Computed values

r2SCAN gives a neutral C interstitial in MnIr4Ga3 (space group I4/mmm) (32-atom cell) a density of states within about 0.4 eV of the Fermi level of 0.276 states/eV per atom, a spin polarisation near the Fermi level of 32.78 %, a net spin moment of the cell of 16.5 μB and a largest spin moment on one atom of 3.825 μB.
PBEsol predicts that Au replacing Fe in cubic Fe4PtPd (space group F-43m, No. 216) (1 out of 16) has a density of states within about 0.4 eV of the Fermi level of 0.843 states/eV per atom, a spin polarisation near the Fermi level of -13.91 %, a net spin moment of the cell of 38.45 μB and a largest spin moment on one atom of 2.452 μB.
r2SCAN+rVV10 gives ZnVAlO4 (space group Imma) a density of states within about 0.4 eV of the Fermi level of 0.196 states/eV per atom, a spin polarisation near the Fermi level of 100 % and a largest spin moment on one atom of 1.640 μB.
r2SCAN predicts that Cd replacing Ag in cubic CrAg3Se4 (space group P-43m, No. 215) (1 out of 12) has a density of states within about 0.4 eV of the Fermi level of 0.490 states/eV per atom, a spin polarisation near the Fermi level of 36.45 %, a net spin moment of the cell of 5.672 μB and a largest spin moment on one atom of 2.251 μB.
HSE06 predicts that tetragonal indium bismuthide (InBi) (space group P4/nmm, No. 129) has a density of states within about 0.4 eV of the Fermi level of 0.280 states/eV per atom.
r2SCAN gives Te replacing Se in rhombohedral Pd2Se3 (space group R-3c, No. 167) (1 out of 24) a density of states within about 0.4 eV of the Fermi level of 0.509 states/eV per atom.
HSE06 gives AlB2-type scandium diboride (space group P6/mmm, No. 191) a density of states within about 0.4 eV of the Fermi level of 0.224 states/eV per atom.
optB88-vdW gives hexagonal Nb4SnC2S (space group P-6m2, No. 187) a density of states within about 0.4 eV of the Fermi level of 0.464 states/eV per atom.
HSE06 gives a neutral Ti vacancy (site 1 of 4) in Ti5Nb3C4 (space group Cm) (24-atom cell) a density of states within about 0.4 eV of the Fermi level of 0.407 states/eV per atom.
r2SCAN+rVV10 gives Pb replacing Si (4-fold site) in tetragonal Ca2MgPt4Si3 (space group P-4m2, No. 115) (1 out of 12) a density of states within about 0.4 eV of the Fermi level of 0.465 states/eV per atom.
vdW-DF-C09 predicts that a neutral Ni antisite on the Al site in trigonal Y3PdNiCuAl3 (space group P3, No. 143) (27-site supercell) has a density of states within about 0.4 eV of the Fermi level of 0.719 states/eV per atom.
PBEsol gives rhombohedral Y8GeSe3S3 (space group R-3m, No. 166) a density of states within about 0.4 eV of the Fermi level of 0.414 states/eV per atom.
rMS-RPBEl predicts that tetragonal TiRhPdGa (space group I-4m2, No. 119) has a density of states within about 0.4 eV of the Fermi level of 0.466 states/eV per atom.
HSE06 predicts that hexagonal HfTaNi6 (space group P-6m2, No. 187) has a density of states within about 0.4 eV of the Fermi level of 0.284 states/eV per atom.
MS0 predicts that monoclinic Y4SbAsSe2 (space group P2/m, No. 10) has a density of states within about 0.4 eV of the Fermi level of 0.350 states/eV per atom.
HSE06 gives a neutral Hf-site vacancy (15-fold site) in monoclinic Hf10PtSb5 (space group C2, No. 5) (32-site supercell) a density of states within about 0.4 eV of the Fermi level of 0.520 states/eV per atom.
OFR2 gives a neutral Ta vacancy in Mg3TaIr4 (space group P4/mmm) (32-atom cell) a density of states within about 0.4 eV of the Fermi level of 0.442 states/eV per atom.
HISS gives Bi replacing S in a sheet of tantalum(IV) sulfide (TaS2) (1 out of 24) (remark: doubtful: the cells may differ in a second way, such as a distortion that only some of them made, so their differences needn't come from the stated change) a density of states within about 0.4 eV of the Fermi level of 0.190 states/eV per atom.
PBEsol predicts that monoclinic Ag2Au6InSb (space group C2, No. 5) has a density of states within about 0.4 eV of the Fermi level of 0.276 states/eV per atom, a highest zone-centre vibration of the computed cell of 148.1 cm⁻¹ and an energy of mixing from AgAu3Sb and AgAu3In in the C2/c structure of -5.081 meV/atom.
r2SCAN+rVV10 gives a substitutional Hf dopant in bcc tantalum metal (1 out of 32) a density of states within about 0.4 eV of the Fermi level of 1.273 states/eV per atom.
TASK gives O replacing P (next to 3 Hf and 3 Ti) in trigonal ordered Hf1.5Ti0.5BiP (space group P3m1, No. 156) (25% O substitution) a density of states within about 0.4 eV of the Fermi level of 0.422 states/eV per atom.
HSE06 predicts that a neutral Zn antisite on the Mg site in hexagonal Mg2Cu3Zn (space group P6_3/mmc, No. 194) (36-site supercell) has a density of states within about 0.4 eV of the Fermi level of 0.290 states/eV per atom.
r2SCAN gives Ca2CoPtN (space group P4/mmm) (remark: doubtful: a missing or small moment may come from starting with too little spin, or none) a density of states within about 0.4 eV of the Fermi level of 0.480 states/eV per atom.
PBEsol gives monoclinic La3Au3Al5Ga (space group Cm, No. 8) a density of states within about 0.4 eV of the Fermi level of 0.522 states/eV per atom and an energy of mixing from LaAuGa2 and LaAuAl2 in the R-3m structure of 0.825 meV/atom.
SG4 gives a neutral W-site vacancy (next to 3 Mo, 4 Ta and 7 W) in rhombohedral Ta2W4Mo (space group R-3m, No. 166) (28-site supercell) a density of states within about 0.4 eV of the Fermi level of 0.554 states/eV per atom.
r2SCAN predicts that Ru substituting for W in δ-WN (space group P-6m2) (1 in 18) has a density of states within about 0.4 eV of the Fermi level of 0.436 states/eV per atom.
PBEsol predicts that orthorhombic AgAu3Ga3 (space group Fmm2, No. 42) has a density of states within about 0.4 eV of the Fermi level of 0.370 states/eV per atom.
r2SCAN gives Mg substituting for Pt in Ti3Pt (space group Pm-3n) (1 in 8) a density of states within about 0.4 eV of the Fermi level of 1.160 states/eV per atom.
M06-SX predicts that a neutral Mg antisite on the In site in tetragonal ordered Mg1.5Zn0.5In (space group P4/mmm, No. 123) (24-site supercell) has a density of states within about 0.4 eV of the Fermi level of 0.308 states/eV per atom.
r2SCAN predicts that Cr replacing Ti in hexagonal ordered Hf0.25Zr0.5Ti0.25N (space group P-6m2, No. 187) (1 out of 4) (remark: doubtful: the cells may be in different spin or electronic states, so their differences needn't come from the stated change) has a density of states within about 0.4 eV of the Fermi level of 0.255 states/eV per atom.
r2SCAN predicts that a neutral Y-site vacancy in trigonal YGa3Al2 (space group P-3m1, No. 164) (36-site supercell) (remark: doubtful) has a density of states within about 0.4 eV of the Fermi level of 0.367 states/eV per atom.
vdW-DF-cx+U+SOC gives C15 EuPt2 a density of states within about 0.4 eV of the Fermi level of 0.633 states/eV per atom, a largest spin moment on one atom of 6.707 μB and a largest orbital moment on one atom, in size of 0.063 μB. When it is measured, the ordered moment is 7 μB (single crystal, for Eu, magnetization).